Simulation summary

According to PET-OMAD-S (machine-learned potential), RuSeTe [Pmn21, no. 31] has an energy of formation of -0.36 eV/atom.

According to PET-OMAD-S (machine-learned potential), ordered Sn0.5Ge0.5 [R-3m, no. 166] has an energy of formation of 0.10 eV/atom.

According to WC, TaY2LaO7 [Cmcm, no. 63] (remark: doubtful: it includes the strain energy of another functional's geometry) has an energy of formation of -3.49 eV/atom.

At the PBE+D3(BJ) level, a sheet of GaS [P63mc] (1 layer) shows an energy of formation of -0.69 eV/atom.

According to GGA-PBEsol, ordered Ba0.25Sr0.75SnO3 [Im-3m, no. 229] has an energy of formation of -2.31 eV/atom.

According to LAK, BiCoTi [F-43m, no. 216] (remark: doubtful: it includes the strain energy of another functional's geometry) has an energy of formation of 0.00 eV/atom.

According to SevenNet-l3i5 (machine-learned potential), an isolated sheet of GaAlPBr has an energy of formation of -0.42 eV/atom.

According to TPSS, Au3W [Fm-3m, no. 225] has an energy of formation of 0.54 eV/atom.

According to revPBE, In2O3 [P21/m, no. 11] (remark: doubtful: it includes the strain energy of another functional's geometry) has an energy of formation of -1.29 eV/atom. Measurements on In2O3 (Ia-3) find a formation enthalpy of -930.9 kJ/mol (298 K).

According to r2SCAN+D3(BJ), ordered Ga0.5In0.5Sb [P3m1, no. 156] (remark: doubtful: it includes the strain energy of another functional's geometry) has an energy of formation of -0.17 eV/atom.

At the r²SCAN level, TiZrNO [R3m, no. 160] shows an energy of formation of -2.31 eV/atom.

At the MACE-MPA-0 (machine-learned potential) level, ordered YTa0.5Nb0.5O4 [C2, no. 5] shows an energy of formation of -3.35 eV/atom.

At the MACE-MPA-0 (machine-learned potential) level, GaLiCs2Cl6 [R-3m, no. 166] shows an energy of formation of -1.75 eV/atom.

At the LAK level, KBi2 [Fd-3m] (remark: doubtful: it includes the strain energy of another functional's geometry) shows an energy of formation of -0.30 eV/atom.

According to PET-MAD-S 1.6 (machine-learned potential), Cd2MgK3F9 [P-3m1, no. 164] has an energy of formation of -3.01 eV/atom.

At the r²SCAN level, NbSeSBr2 [C2/m] (remark: doubtful: it includes the strain energy of another functional's geometry) shows an energy of formation of -1.03 eV/atom.

According to rev-vdW-DF2, ordered GeSe0.5Te0.5 [Pmc21, no. 26] has an energy of formation of -0.14 eV/atom.

According to PET-OMat-S (machine-learned potential), AlGaInP3 [P3m1, no. 156] has an energy of formation of -0.40 eV/atom.

At the GGA-PBE level, CdGeN2 [R3m] shows an energy of formation of 0.34 eV/atom.

According to PET-MAD-S 1.6 (machine-learned potential), AuCu [C2/m, no. 12] has an energy of formation of 0.00 eV/atom. In the lab, AuCu (phase not stated) shows a formation enthalpy of -0.0967 eV/atom (298.15 K).

According to r²SCAN, VTaO5 [Pmc21, no. 26] has an energy of formation of -2.71 eV/atom.

At the WC level, Ti3HfS7O [Amm2, no. 38] shows an energy of formation of -1.63 eV/atom.

According to GGA-PBE, an isolated sheet of ordered As2Se2.5S0.5 has an energy of formation of -0.11 eV/atom.

According to MACE-MPA-0 (machine-learned potential), ordered Al1.5Ga0.5O3 [Cm, no. 8] has an energy of formation of -2.87 eV/atom.

According to SevenNet-0+D3(BJ) (machine-learned potential), Pt2HfS6 [P-31m, no. 162] (remark: doubtful: it relaxed to a cell whose proportions differ from the given one's by over 8%) has an energy of formation of -0.81 eV/atom.

At the revPBE+D3(BJ) level, CrB-type CaSi (remark: doubtful: it includes the strain energy of another functional's geometry) shows an energy of formation of -0.60 eV/atom. In experiments on it, the formation enthalpy is -99.21 kJ/mol (powder, 298 K, Knudsen effusion mass spectrometry and microbalance).

At the PET-MAD-S 1.6 (machine-learned potential) level, ordered In0.5Al0.5As0.75Sb0.25 [Pmm2, no. 25] shows an energy of formation of -0.40 eV/atom.

According to r²SCAN, ordered CdS0.5Se0.5 [Pmn21, no. 31] has an energy of formation of -0.77 eV/atom.

At the GGA-PBEsol level, YLaH6O6 [P-6, no. 174] shows an energy of formation of -2.03 eV/atom.

According to LDA, Al4P3As [Pm] has an energy of formation of -0.56 eV/atom.

According to GGA-PBEsol, FeB-type NiY [Pnma, no. 62] (remark: doubtful: it includes the strain energy of another functional's geometry) has an energy of formation of -0.42 eV/atom.

At the PET-OMat-S (machine-learned potential) level, Al3Ni2Co [P21/m, no. 11] shows an energy of formation of -0.63 eV/atom.